Simulation summary

Crystal; Symmetry; System; Functional; Remark; Average volume per atom [Å^3/atom]; experimental value
HfN4TiZr2; No. 69; -; BLYP; -; 12; -
NaSbOSe; R3m; -; WC; -; 20; -
O8Ti3Zr; No. 3; -1.6% uniaxial deformation along [001]; MACE-MPA-0 (machine-learned potential); -; 11; -
AlNaPt3; No. 191; +2% uniaxial deformation along [0001]; PET-OMAD-S (machine-learned potential); -; 17; -
TaVN2; P4/mmm; at 2.5 GPa; PET-OMAD-S (machine-learned potential); -; 9; -
Hf5SiN8; F-43m; -; revPBE; -; 13; -
HgSeTe5Zn5; No. 156; -; PET-MAD-S 1.6 (machine-learned potential); -; 29; -
BaNb2O6Sr; No. 123; -; PBE; -; 14; -
GeSi3; No. 160; biaxial ε∥ = -1.5%, (0001) plane; Tersoff (force field); -; 20; -
SiGe; Pmm2; -1.5% biaxial strain in the (001) plane; GFN1-xTB (tight binding); -; 23; -
Bi2Ir; No. 14; -; PBEsol; doubtful; 24; -
Mo5W; No. 12; biaxial ε∥ = +2%, (100) plane; PBEsol; -; 16; -
N4Nb3Ta; No. 187; biaxial ε∥ = +1%, (10-10) plane; MACE-MPA-0 (machine-learned potential); -; 11; -
O6Sr2TiZr; No. 124; -; PBEsol; -; 13; -
CMo3N3Ti; No. 156; biaxial ε∥ = +1.6%, (0001) plane; PET-OMAD-S (machine-learned potential); -; 10; -
tetragonal BaTiO3; P4mm; -; CHGNet 0.3.0 (machine-learned potential); -; 13; volume 12.85 Å³/atom (diffraction)
AuFeGa2; No. 123; -; PBE; -; 15; -
VAl3O6; R3; -1% biaxial strain in the (0001) plane; PET-OMat-S (machine-learned potential); -; 9; -
GeIn2O7Si; No. 8; -; MACE-MPA-0 (machine-learned potential); -; 13; -
AuSbTe2; No. 160; -; LDA; -; 26; -
CN5Nb5Zr; No. 156; -; LDA; -; 11; -
HfO4Zr; No. 119; biaxial ε∥ = -1.5%, (001) plane; PET-MAD-S 1.6 (machine-learned potential); -; 14; -
AlCu6Sn; No. 25; +3% uniaxial deformation along [001]; PBEsol; -; 13; -
CoAl; C2/m; +1% biaxial strain in the (010) plane; PBE; -; 12; -
HfTi5N6; C2/m; +0.8% biaxial strain in the (010) plane; RPBE; -; 10; -
Cd2SSe2Zn; No. 8; -; Stillinger-Weber (force field); -; 25; -
titanium disulphide; No. 164; biaxial ε∥ = +3%, (0001) plane; PBE+D3(BJ); -; 19; unstrained TiS2 (P-3m1): volume 19.14 Å³/atom (diffraction)
In2GaAlSbAs3; Pmm2; +1% uniaxial strain along [010]; PW91; -; 28; -
CoGaNa2O4; No. 12; +0.8% uniaxial deformation along [010]; PET-OMat-S+D3(BJ) (machine-learned potential); -; 10; -
NbNiSi; No. 216; -; revPBE; -; 15; -
CoMo2; No. 225; under an applied pressure of 4 GPa; EAM (force field); -; 17; -
STeZn2; No. 115; -; PBEsol; -; 23; -